Computed values

Cr4SnS8 (F-43m) (spin-parallel state) was studied in GGA-PBEsol, where its mean atomic volume equals 19.2 Å^3/atom.

TaCoSi (F-43m) was studied in GGA-PBEsol, where its mean atomic volume equals 14.4 Å^3/atom.

α-TeO2 (P41212) (+3% biaxial strain in the (001) plane) was studied in GGA-PBEsol, where its mean atomic volume equals 15.2 Å^3/atom. Measurements on unstrained TeO2 (P41212) find a volume of 14.70 Å³/atom (diffraction).

Within r²SCAN, Al3Se2 (R-3m) is found to have a mean atomic volume of 19.8 Å^3/atom.

Na3GaI4 (I4/mmm) (under uniaxial strain of +1.5% in the [110] direction) was studied in PET-OMat-S (machine-learned potential), where its mean atomic volume equals 35.7 Å^3/atom.

Fe3Au5CoNi (Pm) was studied in PET-OMat-S (machine-learned potential), where its mean atomic volume equals 14.9 Å^3/atom.

manganese(III) oxide (Mn2O3) (R-3) ((0001) in-plane biaxial strain of -2%) was studied in r²SCAN, where its mean atomic volume equals 9.7 Å^3/atom. Measurements on unstrained Mn2O3 (R-3) find a volume of 9.87 Å³/atom (diffraction).

Sb4Te2S (R-3m) was studied in HSE06+D3(BJ), where its mean atomic volume equals 27.9 Å^3/atom.

Within r2SCAN+SOC, Ca2MgCu4Ga3 (P-4m2) is found to have a mean atomic volume of 18.1 Å^3/atom.

titanium monosulfide (TiS) (P-6m2) (under 8 GPa pressure) was studied in LDA, where its mean atomic volume equals 13.4 Å^3/atom. When TiS (R-3m) at ambient pressure is measured, the volume is 14.86 Å³/atom (diffraction).

Ta4MoTe10 (R3m) was studied in rVV10, where its mean atomic volume equals 27.8 Å^3/atom.

Ba2CdGe2O7 (P-421m) was studied in r²SCAN, where its mean atomic volume equals 17.4 Å^3/atom.